Crystal & Space group & System & measured & Functional & Computed energy gap [eV] \\
\hline
CaCo$_{2}$As$_{2}$ & - & thin (101)-oriented layer, film thickness ~11 Å, plane indexed on the ordered lattice, Ge replacing the outermost As atoms & - & DFT (PBE) & 0.00 \\
In$_{2}$GaP$_{2}$As & Imm2 & (1 0 0) facet, 8.2 Å thin film & - & PBE0@PBE & 2.51 \\
LiZnP & - & (110) film, about 8 Å thick, with Ag for the outermost Li & - & HSE06@PBE & 1.18 \\
boron nitride (BN) & - & free-standing 2D crystal & - & HSE06@PBE & 5.63 \\
Mg3AlBS6 & Pmn21 & - & - & mBJ & 3.67 \\
ordered Al$_{0.5}$In$_{0.5}$N & P4/mmm & - & Al0.5In0.5N (alloy, wurtzite, P63mc): optical gap 2.56 eV (film, sputtered on sapphire, degenerate n-type 10^20-10^21 cm-3, Burstein-Moss shifted) & HSE06@PBE & 2.41 \\
Hg5Se2Te3 & C2 & - & - & revPBE & 0.00 \\
ScGaZnO$_{4}$ & R3m & - & - & HSE03 & 3.97 \\
boron arsenide (BAs) & P6$_{3}$/mmc & free-standing 2D crystal, N = 3 layers & bulk BAs (cubic (zinc blende), F-43m): band gap 1.82 eV (single crystal, 300 K, UV-visible absorption) & HSE06 hybrid DFT & 0.35 \\
Ga$_{3}$PAs$_{2}$ & Imm2 & (1 0 0) facet, 5.9 Å thin film & - & HSE06@PBE & 0.85 \\
InPb$_{4}$Te$_{5}$ & I4/mmm & (1 1 0) facet, 9.6 Å thin film & - & DFT (PBEsol) & 0.00 \\
BaZnPF & P4/nmm & (100) surface, 6.3 Å film & - & HSE06@PBE & 1.53 \\
rubidium graphite (RbC$_{8}$) & P6/mmm & (10$\bar{1}$0) facet, 8.6 Å thin film & bulk RbC8 (Fddd): band gap 0 eV (a metal, no gap) & DFT-LDA & 0.00 \\
ordered Sn$_{0.5}$Ge$_{1.5}$Pb & I$\bar{4}$m2 & (1 0 0) facet, 4.5 Å thin film & - & DFT (PBE) & 0.32 \\
Ge$_{2}$SiN$_{4}$ & P2$_{1}$/m & - & - & HSE06@PBE & 4.40 \\
InGa$_{5}$Te$_{6}$ & Cm & free-standing 2D crystal, number of layers: 1 & - & DFT-LDA & 1.43 \\